crystal; space group; case; functional; remark; result; experiment
In2Ga2AsSbP2; Pm; -; HSE06; -; cell volume per atom 25.7 Å^3/atom; -
Si5C; P3m1; -1.6% biaxial strain in the (0001) plane; PBEsol; without LO-TO splitting; ω_max(Γ) 713 cm-1; -
YRhC2; Amm2; -1% uniaxial strain along [010]; r2SCAN; -; "near-Fermi-level density of states (DOS, window half-width ≈ 0.2 eV) 0.180 states/eV per atom; strain energy 0.892 meV atom⁻¹; longitudinal stress in uniaxial tension (+) or compression (−) -2.142 GPa"; -
CsRbSn2O3; R-3m; (10-10) biaxial strain, ε = -1.6%; r2SCAN+D3(BJ); -; "strain energy 2.503 meV atom⁻¹; direction-averaged in-plane stress σip (positive for tension) -1.057 GPa"; -
Y3PdZn2; P-3m1; -; PET-OMAD-S (machine-learned potential); -; formation enthalpy -0.54 eV per atom; -
HfAs2O6F2; P-3m1; cell parameters taken from HfP2O6F2; RS-DDH; -; calculated lowest direct bandgap 7.962 eV; -
AgCu; I41/amd; -; PBEsol; -; cell volume per atom 14.1 Å^3/atom; -
Pd8Te; I4/mmm; +2% strain along the [001] axis, no transverse cell relaxation; r2SCAN+SOC; -; near-Fermi-level density of states (DOS, window half-width ≈ 0.2 eV) 0.986 states/eV per atom; -
LaAuSi; P63/mmc; -; PBEsol; -; "elastic constant C33 105.8 GPa; elastic constant C44 43.09 GPa; free-carrier plasma energy averaged over all directions 2.359 eV; ħω_p,ab 2.740 eV; Drude plasma frequency for light polarized along c 1.298 eV; orientation-averaged ρλ product 35.81 10⁻¹⁶ Ω m²"; -
Sc6Ga2N; Fm-3m; (001) biaxial strain, ε = +1%; HSE06; -; calculated bandgap energy 0.00 eV; -
Al; R-3m; -; r2SCAN+SOC; -; cell volume per atom 23.4 Å^3/atom; Al (Fm-3m): volume = 16.60 Å³/atom (diffraction)
Au5Ni; P4/mmm; -; PBEsol; -; "elastic constant C33 195.3 GPa; elastic constant C44 50.28 GPa; VRH Poisson's ratio 0.419; vL (polycrystal) 3.490 km s⁻¹; S-wave velocity of the polycrystalline material 1.299 km s⁻¹; Debye characteristic temperature from elastic data 174.7 K"; -
NiSnIn; Imma; -; PBEsol; -; formation enthalpy -0.07 eV per atom; -
K2AgSbO4; I-4; (001) biaxial strain, ε = -1%; r2SCAN; -; "strain energy 0.779 meV atom⁻¹; direction-averaged in-plane stress σip (positive for tension) -0.660 GPa"; -
Ga2Al4N5P; P3m1; -; r2SCAN+rVV10; -; near-Fermi-level density of states (DOS, window half-width ≈ 0.4 eV) 0.046 states/eV per atom; -
Ga2AsSb; Pmm2; -; PET-MAD-S 1.6 (machine-learned potential); -; formation enthalpy -0.32 eV per atom; -
Cd2MnSe3; P63mc; on the lattice of Cd2MnS3; PBEsol+DMFT; -; "maximum dynamically screened moment of a d shell in the paramagnetic state 4.777 μ_B; largest equal-time local magnetic moment of any d shell 4.801 μ_B"; -
CdZn3Se4; Pm; -; HSE06; -; calculated bandgap energy 2.07 eV; CdZn3Se4 (alloy, F-43m): band gap = 2.46 eV (film, 15 K, photoluminescence)
calcium indate; Fd-3m; -; PET-MAD-S 1.6 (machine-learned potential); -; "vL (polycrystal) 5.850 km s⁻¹; S-wave velocity of the polycrystalline material 2.736 km s⁻¹; Debye characteristic temperature from elastic data 378.4 K"; -
hcp silver; -; (11-20) biaxial strain, ε = -1%; HSE06; -; "near-Fermi-level density of states (DOS, window half-width ≈ 0.2 eV) 0.245 states/eV per atom; ⟨vF⟩ 14.68 10⁵ m/s; strain energy 0.954 meV atom⁻¹; direction-averaged in-plane stress σip (positive for tension) -1.218 GPa"; -
CoZn3; I4/mmm; -; r2SCAN; doubtful: a missing or small moment may come from starting with too little spin, or none; "volumetric mass density 8.517 g/cc; mean nearest-neighbour distance 2.526 Å; a 3.572 Å; c-axis length 7.797 Å; average nearest-neighbor distance at the 12-coordinate Zn site 2.604 Å"; -
NiPt; C2/m; -; PBEsol+DMFT; -; "maximum dynamically screened moment of a d shell in the paramagnetic state 0.523 μ_B; largest equal-time local magnetic moment of any d shell 1.056 μ_B; QP mass enhancement 2.359"; -
Rh2ZnGe; P4/mmm; -; HSE06; without LO-TO splitting; ω_max(Γ) 239 cm-1; -
Cu2GaFeTe4; I-4; -; MACE-MPA-0 (machine-learned potential); -; min. optical phonon freq. at Γ (imag. as negative) 65.36 cm-1; -
V2Sn; I4/mmm; at a pressure of 3 GPa; HSE06; -; cell volume per atom 15.2 Å^3/atom; -
Ga5In3N6As2; P3m1; -; r2SCAN; -; cell volume per atom 15.5 Å^3/atom; -
Rb2AuBr; P4/mmm; -; r2SCAN; -; min. optical phonon freq. at Γ (imag. as negative) 45.52 cm-1; -
Sc6SiGeC2; Fm-3m; -; HSE06; without LO-TO splitting; ω_max(Γ) 591 cm-1; -
Ti3Zn2Ga; P-3m1; -; PET-OMat-S (machine-learned potential); doubtful: the cell is unstable against strain in DFT; "Voigt–Reuss–Hill shear modulus 32.09 GPa; VRH Young's modulus 87.94 GPa; elastic constant C11 207.9 GPa; elastic constant C12 81.20 GPa; elastic constant C13 50.15 GPa; elastic constant C33 237.5 GPa"; -
RbSnAs; R3m; -; MACE-MPA-0 (machine-learned potential); -; formation enthalpy -0.38 eV per atom; -
LaZnSbN; R3m; -; SOGGA; -; "near-Fermi-level density of states (DOS, window half-width ≈ 0.2 eV) 0.375 states/eV per atom; ⟨vF⟩ 5.298 10⁵ m/s"; -
CuInI4; I-4; -; PET-OMat-S+D3(BJ) (machine-learned potential); -; formation enthalpy -0.66 eV per atom; -